First-principles data

compound & symmetry & case & observed & method & remark & result \\
\hline
In$_{5}$P$_{4}$As(100) surface & I$\bar{4}$m2 & 8.5 Å slab & - & LDA & - & ionization energy 5.3 eV \\
HZO & P$\bar{4}$2$_{1}$m & - & - & GLLB-SC & - & theoretical band gap 6.8 eV \\
TiGeSi(110) surface & F222 & 8.5 Å slab & - & GGA-PBE & - & mean distance to the nearest neighbour 2.547 Å; distance between the film's outermost nuclei 7.613 Å; shortest distance between two atoms 2.501 Å \\
zinc indium telluride & I$\bar{4}$2m & - & - & GGA-PBEsol & - & hole mass (harmonic mean over directions) 0.158 m_e \\
Mg$_{3}$Zn$_{5}$S$_{8}$ & Pm & neutral missing sulfur atom (site 6 of 8), 32-atom cell, chemical potentials of the pure elements & - & r²SCAN & - & defect formation energy 4.3 eV \\
In$_{3}$GaO$_{6}$ & R3 & - & - & GGA-PBE & - & energy of formation -1.6 eV/atom \\
ZrMoS$_{4}$ & P$\bar{6}$m2 & substitutional niobium impurity at the molybdenum site, doped with 25% niobium & - & PBE+D3(BJ) & - & lattice constant a 3.363 Å; lattice constant c 11.90 Å; mean distance from the doped site to its 6 nearest neighbours 2.481 Å; change in volume per atom 0.838 % \\
Cd$_{4}$Se$_{3}$S & P$\bar{4}$3m & - & - & PET-OMat-S (machine-learned potential) & - & volume 29 Å³/atom \\
HfTiS$_{2}$Se$_{2}$ & P2/m & 2D sheet, thickness of 2 layers & - & PBE+D3(BJ) & - & work function 5.5 eV \\
Ga$_{3}$AlAs$_{4}$ & Cm & - & - & PET-MAD-S 1.6 (machine-learned potential) & - & energy of formation -0.5 eV/atom \\
Mo$_{4}$S$_{6}$TeSe & Cm & neutral selenium-on-sulfur antisite defect (site 4 of 6), 24-atom cell, chemical potentials of the pure elements & - & r2SCAN+D3(BJ) & - & defect formation energy 0.4 eV \\
HfSiC2 & P63mc & Sb substituting for Si, under +0.8% of biaxial strain in the (0001) plane (on the ordered crystal's own axes), 1 in 8 & - & WC & - & theoretical widest gap near the Fermi level 0.784 eV; theoretical gap between filled and empty levels 0.000 eV \\
tetragonal tungsten disilicide & - & - & - & MS2 & - & density of states within about 0.4 eV of the Fermi level 0.132 states/eV per atom \\
Na$_{4}$AgCl$_{3}$Br$_{2}$ & Immm & - & - & GGA-PBEsol & - & mean electronic relative permittivity 3.153; long-wavelength refractive index (mean over directions) 1.776 \\
wurtzite cadmium sulfide & - & - & volume 25.12 Å³/atom (diffraction) & CHGNet 0.3.0+D3(BJ) (machine-learned potential) & - & volume 25 Å³/atom \\
AlGaAs$_{2}$ & P3m1 & - & - & GGA-PBE & - & volume 24 Å³/atom \\
InSb7 & Im-3m & - & - & r²SCAN & - & density of states within about 0.4 eV of the Fermi level 0.561 states/eV per atom \\
Pb$_{5}$S$_{4}$Se & R$\bar{3}$m & - & - & GGA-PBE & doubtful & mean electron mass 0.13 m_e \\
indium metaphosphate & Cc & - & - & r2SCAN+D3(BJ) & doubtful & hole mass (harmonic mean over directions) 3.270 m_e \\
hafnium titanate(010) surface & P2$_{1}$2$_{1}$2 & 7.6 Å slab & - & rVV10 & doubtful: it includes the strain energy of another functional's geometry & surface energy 1.6 J/m2 \\
Li$_{4}$NF & I4$_{1}$/a & - & - & PET-MAD-S 1.6 (machine-learned potential) & - & volume 10 Å³/atom \\
Zn$_{5}$S$_{3}$Se$_{2}$(11$\bar{2}$0) surface & R3m & 7.6 Å slab & - & GGA-PBE & doubtful: it includes the strain energy of another functional's geometry & surface energy 0.3 J/m2 \\
HfSSe & P3m1 & - & - & PBE+rVV10L & doubtful: it includes the strain energy of another functional's geometry & energy of formation -1.5 eV/atom \\
Cu$_{2}$AgTaSe$_{4}$ & P$\bar{4}$2m & - & - & GGA-PBEsol & - & lattice constant a 5.652 Å; lattice constant c 6.009 Å \\
Si$_{5}$C(100) surface & I$\bar{4}$m2 & hydrogen-terminated film, 7.1 Å thick & - & GGA-PBE & - & electron affinity 3.9 eV \\
Ag3In2BiO6 & C2/m & - & - & r²SCAN & - & highest zone-centre vibration of the computed cell 586.5 cm⁻¹ \\
WS2 & - & sheet & - & GGA-PBEsol & - & electron affinity 3.9 eV \\
BaSrZrTiO6 & Pmmm & - & - & MACE-MPA-0 (machine-learned potential) & doubtful: the cell and its end members may not have kept one structure & energy of mixing from Ba2ZrTiO6 and Sr2ZrTiO6 in the P4/mmm structure 2.795 meV/atom \\
Zn$_{2}$SeTe & P3m1 & substitutional phosphorus impurity at the selenium site (site 2 of 3), substitution level 1/9 & - & GGA-PBE & - & lattice constant a 4.181 Å; lattice constant c 20.86 Å; mean distance from the doped site to its 4 nearest neighbours 2.346 Å; change in volume per atom -0.873 % \\
Si2N2O & Cmc21 & (110) surface, 9.4 Å film & - & r2SCAN+rVV10 & - & surface energy 2.2 J/m2 \\
HfWO$_{4}$ & Cmmm & - & - & r²SCAN & - & density of states within about 0.2 eV of the Fermi level 0.744 states/eV per atom \\
lanthanum tritelluride & Cmcm & 2D sheet, thickness 1 layer & LaTe3 (Cmcm): work function 4.7 eV (film, 20 nm, (010) face, Kelvin probe force microscopy immediately after exfoliation) & PBE+D3 & - & work function 5.2 eV \\